| crystal | space group | case | method | remark | result | experimental value |
|---|---|---|---|---|---|---|
| Sb2Te3 | Immm | (100) surface, 6.5 Å film | r²SCAN | doubtful: it includes the strain energy of another functional's geometry | specific surface energy 0.2 J m-2 | - |
| AlBN2 | Pmc21, No. 26 | (010) surface plane, thickness t = 15.0 Å | HSE06 | - | E_vac − E_CBM 2.9 eV | - |
| fluorite CdF2 | Fm-3m | (111) surface, 15.6 Å film | revTPSS | - | valence band maximum below the vacuum level 8.2 eV | CdF2 (Fm-3m): ionisation energy 11.7 eV (photoemission threshold, Ar-sputtered and annealed surface, UPS) |
| Al5As3Sb2 | C2, No. 5 | - | PBE | - | lattice parameter a 13.22 Å; lattice constant b 5.935 Å; c-axis length 9.356 Å | - |
| α-tin | - | (111) surface plane, 18.8 Å layer with hydrogen surface passivation | PBEsol | - | γ (relative to bulk and molecular H2) 0.389 J m-2 | - |
| TaGe2Sb | R3m, No. 160 | (11-20) surface plane, thickness t = 3.7 Å | PW91 | - | valence band maximum below the vacuum level 4.9 eV | - |
| moncheite (platinum ditelluride) | - | - | PET-MAD-S 1.6 (machine-learned potential) | doubtful: it relaxed to a cell whose proportions differ from the given one's by over 8% | volume 27 Å3/atom | volume 24.43 Å³/atom (diffraction) |
| Tl3AsSe4 | I-43m, No. 217 | - | HSEsol | - | calculated band gap 1.3 eV | - |